Computed values

TiMo in Cmmm by PBE -> mean atomic volume 16.0 Å³ per atom
Hf2Zr3NbN6 in P2/m, neutral O interstitial, 24-atom cell by r2SCAN -> DOS near EF (about ±0.4 eV) 0.267 states/eV per atom
AlYO3 in R-3c, #167 by MS2 -> computed energy gap 5.52 eV
δ′-LiAl3 in Pm-3m, (111) surface, 20.9 Å film by PET-MAD-S 1.6 (machine-learned potential) -> surface formation energy 0.84 J/m^2
Li12Hg3Ag in Pm-3m, #221 by PW91 -> computed energy gap 0.00 eV
ordered MgSe0.4Te0.6 in C2/m, #12, (100) surface, 13.7 Å slab by r2SCAN -> average nearest-neighbor distance 2.726 Å, z_max − z_min of the slab's atomic positions 13.10 Å, shortest interatomic contact 2.537 Å
Ga8ZnPt, thin film exposing the (010) face, ~12 Å thick, indexed on the ordered crystal's axes, outermost Ga replaced by Ge by PBE -> work function 4.64 eV
MgZnO2 in R3m, (11-20) surface, 8.1 Å film by PBEsol -> surface formation energy 1.24 J/m^2
TaNbN in P3m1 by MACE-MPA-0 (machine-learned potential) -> mean atomic volume 13.4 Å³ per atom
PtCu3 in Pm-3m, #221 by PBE -> ΔHf -0.13 eV per atom [experiment: formation enthalpy = -43.2 kJ/mol]
NiCo3Si8 in Pmmm, #47 by PBEsol -> DOS near EF (about ±0.4 eV) 0.261 states/eV per atom
TiZnAs2S8 in C2, #5, two-dimensional (2D) nanosheet, 2 monolayers by MACE-MPA-0+D3(BJ) (machine-learned potential) -> cleaving energy 0.35 J/m^2
MgCdZnO3 in P3m1, (11-20) surface, 6.3 Å film by LDA -> CBM depth below vacuum 4.66 eV
MgCdZnTe3 in P63mc, (10-10) surface, 3.9 Å film by PBEsol -> surface formation energy 0.25 J/m^2
MnP in Pnma by LDA -> net spin moment 0.66 μB/atom [experiment: saturation moment per atom = 0.6 μB]
D03 AlCu3 in Fm-3m, #225, platinum at the copper position (next to 4 Al and 4 Cu), 1/24 substitution by SevenNet-l3i5 (machine-learned potential) -> energy of substitution -1.13 eV
3R-WS2, molybdenum at the tungsten position, 1/16 substitution by PBE+D3(BJ) -> computed widest gap in the density of states around EF 0.890 eV, computed E_LUMO − E_HOMO 0.890 eV [experiment: undoped WS2 (3R, R3m): optical gap = 2.07 eV]
Pb4Zr2TiSnO12 in I4mm by LDA (remark: doubtful: the cell and its end members may not have kept one structure) -> formation energy referenced to the P4mm phases of Pb2ZrTiO6 and Pb2ZrSnO6 0.225 meV per atom
InSb, thin film exposing the (10-10) face, thickness ≈ 12 Å, As substituted for the outermost Sb by rVV10 -> valence band maximum below the vacuum level 4.85 eV
ordered Ge0.5Si0.5O2 in P21, #4 by MACE-MPA-0 (machine-learned potential) -> mean atomic volume 15.9 Å³ per atom
AlIn2Sc3N6 in P4mm, #99, neutral indium monovacancy (site 2 of 2), supercell of 48 atoms by LAK -> computed E_LUMO − E_HOMO 0.000 eV
ordered Mg0.8Zn0.2O in C2/m, #12, (100) surface, 12.9 Å slab by LDA (remark: doubtful: it includes the strain energy of another functional's geometry) -> surface formation energy 3.43 J/m^2
Ga2YN3 in P3m1, #156, manganese at the gallium position (site 2 of 2), 1/8 substitution by PBEsol+U -> net spin magnetic moment per cell 4 μB, largest atomic spin magnetic moment 4.034 μB
CrW2NbP2 in P4mm, #99, (110) surface, 6.8 Å slab by PBE+rVV10L (remark: doubtful: it includes the strain energy of another functional's geometry) -> surface formation energy 2.01 J/m^2